ordered Rb0.5Na0.5 (Pm-3m) by DFT-PBEsol → volume per atom 58.6 Å³/atom
Ag (Im-3m) by DFT-PBEsol → volume per atom 16.7 Å³/atom [experiment: Ag (Fm-3m): volume 17.06 Å³/atom (diffraction)]
ordered Mg0.25Zn0.75O (Amm2) by DFT-r2SCAN → volume per atom 12.4 Å³/atom
PdCo (Pmmn) by DFT-PBEsol → volume per atom 12.7 Å³/atom
Al6O (R-3m) by DFT-PBEsol → volume per atom 21.5 Å³/atom
Zr4Ca4S7O5 (P1) by SevenNet-l3i5 (machine-learned potential) → volume per atom 19.7 Å³/atom
SnNbS4 (C2/m) by PBE+D3(BJ) → volume per atom 21.0 Å³/atom
fluorite-type NiSi2 by PET-MAD-S 1.6 (machine-learned potential) → volume per atom 12.9 Å³/atom [experiment: volume 13.17 Å³/atom (diffraction)]
Sc2CSe (R3m) by PET-OMAD-S (machine-learned potential) → volume per atom 20.6 Å³/atom
PtZrS4 (Imma) by DFT-r2SCAN → volume per atom 21.6 Å³/atom
CaGe2O5 (P-1) by rigid-ion Morse (force field) (remark: doubtful) → volume per atom 11.8 Å³/atom [experiment: volume 11.35 Å³/atom (diffraction)]
GeTiO3 (R-3) by rev-vdW-DF2 → volume per atom 14.1 Å³/atom
NiMnSeTe (P3m1) by PET-OMat-S (machine-learned potential) → volume per atom 18.8 Å³/atom
Zn4S3Se (Cm) by DFT-PBEsol → volume per atom 20.0 Å³/atom
ZrO2 (Pca2_1) by rigid-ion Morse (force field) → volume per atom 11.4 Å³/atom [experiment: volume 11.28 Å³/atom (diffraction)]
ordered Mg0.5Zn0.5O (R-3m) by DFT (LDA) → volume per atom 9.2 Å³/atom
LaO (Fm-3m) by DFT-PBEsol → volume per atom 16.5 Å³/atom
Al2Y5LaO12 (Cm) by DFT-PBEsol → volume per atom 13.2 Å³/atom
AlMgSi4 (P2/m) by WC → volume per atom 18.2 Å³/atom
SnTiS2Se2 (Cm) by r2SCAN+D3(BJ) → volume per atom 23.0 Å³/atom
Cs4F2ICl (P4/m) by SevenNet-l3i5 (machine-learned potential) → volume per atom 38.7 Å³/atom
GeC (P-6m2) by rev-vdW-DF2 → volume per atom 15.8 Å³/atom
Au4Al5Ga3 (P-43m) by MACE-MPA-0 (machine-learned potential) → volume per atom 18.9 Å³/atom
Bi4Sb2Te9 (C2/m) by PBE+D3(BJ) → volume per atom 32.9 Å³/atom
HfGeSi2O8 (P2_1) by DFT-r2SCAN → volume per atom 17.7 Å³/atom
ordered CdSe0.25Te0.75 (Pm) by DFT-PBEsol → volume per atom 32.6 Å³/atom
ScPO4 (I-4) by DFT-PBE → volume per atom 22.1 Å³/atom [experiment: ScPO4 (I41/amd): volume 10.50 Å³/atom (diffraction)]
ordered GaSb0.25As0.75 (P-43m) by MACE-MPA-0 (machine-learned potential) → volume per atom 25.1 Å³/atom
R8 Sn by PET-OMat-S (machine-learned potential) → volume per atom 32.2 Å³/atom [experiment: Sn (I41/amd): volume 27.06 Å³/atom (298 K, diffraction)]
Ni3ZnO4 (Pm-3m) by PET-OMat-S (machine-learned potential) (remark: not the ground state) → volume per atom 9.6 Å³/atom
ordered Ta0.5Nb1.5O5 (Pm) by DFT-r2SCAN → volume per atom 17.2 Å³/atom
SnSeS (P1) by MACE-MPA-0+D3(BJ) (machine-learned potential) → volume per atom 23.8 Å³/atom